At the DFT-PBEsol level, Y$_3$AlO$_6$ in #146 (-2.4% uniaxial strain parallel to [11$\bar{2}$0]) shows a volume per atom of 12 Å³ per atom. At the DFT-PBEsol level, C15 LaNi$_2$ in #227 (-3% equibiaxial strain in (001)) shows a volume per atom of 15 Å³ per atom. As measured, unstrained LaNi2 (Fd-3m) has a volume of 15.86 Å³/atom (diffraction). At the SCAN level, CrW$_2$NbC$_4$ in #25 shows a volume per atom of 10 Å³ per atom. According to SevenNet-l3i5 (machine-learned potential), Sn$_3$SiO$_8$ in #156 has a volume per atom of 26 Å³ per atom.